Simulation summary

Within revTPSS, RbGeBrI2 [Cm] (+3.6% uniaxial strain along [001]) is found to have a calculated minimum direct band gap of 1.020 eV.
Na3P (sodium phosphide) [Fm-3m] (using the Na3As cell parameters) was studied in HSE03, where its calculated minimum direct band gap equals 0.861 eV.
AlSb (aluminum antimonide) [F-43m] was studied in HSE06 hybrid DFT, where its calculated minimum direct band gap equals 2.317 eV. As measured, it has a smallest direct gap of 2.3 eV (zincblende, 0 K, at zone centre).
h-BN-type MgO was studied in GW (G0W0 from PBE), where its calculated minimum direct band gap equals 5.626 eV. Experiment gives MgO (Fm-3m) a band gap of 7.8 eV.
WMoSSe3 [P3m1] (+4.5% shear strain between [1-100] and [11-20]) was studied in HSE06@PBE, where its calculated minimum direct band gap equals 2.042 eV.
Within DFT-LDA, PbGa2O4 (lead gallium oxide) [Cc] is found to have a calculated minimum direct band gap of 3.439 eV.
LiCuS2 (lithium copper sulfide) [Pnnm] (biaxial ε∥ = -3%, (010) plane) was studied in HSE06 hybrid DFT, where its calculated minimum direct band gap equals 1.775 eV.
Within r2SCAN meta-GGA, HgZnSTe [P3m1] (biaxial ε∥ = +1.5%, (0001) plane) (remark: doubtful: the gap is so narrow that the bands may be crossed or inverted) is found to have a calculated minimum direct band gap of 0.118 eV.